InGa2N3 (P3m1) by DFT (PBEsol) → B_0 163 GPa
α-PbO2-type SnO2 by DFT (r2SCAN) → B_0 200 GPa [experimental value: bulk modulus = 208 GPa (powder, X-ray diffraction in a diamond anvil cell)]
InGa4AlN6 (Cm) by DFT (PBE) → B_0 166 GPa
NbFe6Si6 (P6/mmm) by SevenNet-0 (machine-learned potential) → B_0 199 GPa
ZnSe (F-43m), on the lattice of ZnS by DFT (PBEsol) → B_0 124 GPa [experimental value: unstrained ZnSe (cubic, F-43m): bulk modulus = 59.5 GPa (single crystal, 298 K, from single-crystal elastic constants at constant E)]
TlGaTe2 (I4/mcm) by DFT (PBEsol) → B_0 29 GPa
LaYRh6Al4 (P6/mmm) by PET-OMat-S (machine-learned potential) → B_0 136 GPa
Co (Fm-3m) by DFT (PBEsol) → B_0 236 GPa [experimental value: bulk modulus = 182 GPa (300 K)]
Mg2Be2TeSe3 (R3m) by DFT (PBEsol) → B_0 53 GPa
NbCo2Ga (P4/mmm) by PET-OMat-S (machine-learned potential) → B_0 185 GPa
Ta3Hf2N5 (Amm2) by MACE-MPA-0 (machine-learned potential) → B_0 340 GPa
ZrSn3S8 (C2/m) by MACE-MPA-0+D3(BJ) (machine-learned potential) → B_0 46 GPa